Computed values

According to DFT (PBEsol), PbGeC2 [P-4m2] (+2% uniaxial strain along [110], other dimensions held) has a calculated minimum direct energy gap of 0.284 eV.

At the r2SCAN+rVV10 level, Ta4WC5 [R-3m] shows a calculated E$_{gap}$ of 0.0 eV.

According to DFT-LDA, Ba1 Pb7 S12 Zn4 [Pm, #6] (remark: doubtful: it includes the strain energy of another functional's geometry) has a ΔH$_{f}$ of -0.8 eV/atom.

At the DFT (PBE) level, RuCoPtSi6 [Imm2] (-1% biaxial strain in the (100) plane) shows a V/N of 15 Å³ per atom.

According to TPSS, TiVGa5 [Pmc21] (+1% biaxial strain in the (010) plane) has a density of states within about 0.4 eV of the Fermi energy of 0.496 states/eV per atom.

According to DFT-LDA, Ba2 Br5 Cs1 [I4/mcm, #140] (remark: doubtful: it includes the strain energy of another functional's geometry) has a ΔH$_{f}$ of -2.4 eV/atom.

According to HSE06@PBE, cubic perovskite SrHfO$_{3}$ has a calculated minimum direct energy gap of 5.846 eV. Experiment gives SrHfO3 (Pnma) a band gap of 6.1 eV (film, spectroscopic ellipsometry).

At the DFT (PBE) level, Al1 O6 Sb1 Sr2 [Fm-3m, #225] (remark: doubtful) shows a harmonic average of the effective mass of holes over crystal directions of 0.968 m_e.